Computed values

crystal, space group, case, expt., functional, remark, average volume per atom [Å³ per atom]
trigonal ordered In0.5Ga1.5NAs, "P3m1, no. 156", -, -, r²SCAN, -, 17.9
tetragonal CuAgCrO4, "I-4, no. 82", -, -, PET-MAD-S 1.6 (machine-learned potential), -, 14.9
monoclinic PtSeTe, "C2/m, no. 12", -, -, rVV10, -, 24.5
tetragonal CaAg2Ge2, "I4/mmm, no. 139", +3% (001) biaxial strain, unstrained CaAg2Ge2 (I4/mmm): volume = 20.49 Å³/atom (diffraction), PET-OMAD-S (machine-learned potential), -, 20.4
orthorhombic ordered Ta0.5Nb0.5W, "Pmmm, no. 47", +1.5% (001) biaxial strain, -, PBEsol, -, 16.7
tetragonal CoCu4Al2, "I4mm, no. 107", -, -, r²SCAN, -, 12.6
tetragonal CePtPO, "P4/nmm, no. 129", at 16 GPa, -, SevenNet-0 (machine-learned potential), -, 15.0
tetragonal CrFe2Ni5, "I4/mmm, no. 139", -3% (001) biaxial strain, -, r²SCAN, doubtful: it relaxed to a cell whose proportions differ from the given one's by over 8%, 11.2
cubic Ta7Ge, "Pm-3, no. 200", -, -, r²SCAN, -, 17.8
rhombohedral Pd3AgSn2Sb6, "R-3, no. 148", -, -, MACE-MPA-0 (machine-learned potential), -, 24.5
monoclinic BaBiO3, "C2/m, no. 12", -1.5% (001) biaxial strain, unstrained BaBiO3 (C2/m): volume = 16.51 Å³/atom (diffraction), PET-OMAD-S (machine-learned potential), -, 16.2
Na4KI5, R-3m, -, -, r²SCAN, -, 35.6